DFT results

LDA (VWN) gives MoAl3 (I4/mmm) a theoretical band gap of 0.00 eV. Experiment gives MoAl3 (phase not stated) a band gap of 0 eV (metallic, no gap).
HSE06@PBE predicts that PbSiC2 (P63mc) has a theoretical band gap of 1.50 eV.
LDA (VWN) gives ZrBr (R-3m) a theoretical band gap of 0.00 eV.
r²SCAN predicts that sodium bromide (NaBr) (Fm-3m) (same cell size and shape as NaCl) has a theoretical band gap of 5.72 eV. When unstrained NaBr (NaCl structure, Fm-3m) is measured, the band gap is 7.5 eV (approximate value).
PBE predicts that Sc2LaAlO6 (R3) (9 GPa) has a theoretical band gap of 4.27 eV.
HSEsol predicts that alpha-zinc phosphide (P42/nmc) has a theoretical band gap of 1.12 eV. In experiments on it, the band gap is 1.51 eV (300 K).
LDA gives RuMoSi4 (Cmme) a theoretical band gap of 0.00 eV.
PBE gives V4CP2 (P-62m) a theoretical band gap of 0.00 eV.
r2SCANh predicts that InGa4AlP6 (P3m1) has a theoretical band gap of 1.92 eV.
HSE03 gives Cu2InGaO4 (P-3m1) (+1.6% biaxial strain in the (10-10) plane) a theoretical band gap of 1.31 eV.
PBEsol gives Sr2RuSnO6 (I4/m) (+1% uniaxial deformation along [001]) a theoretical band gap of 0.00 eV.
PBE predicts that Sc2GaAlN4 (Imm2) (+1.5% uniaxial deformation along [010]) has a theoretical band gap of 0.77 eV.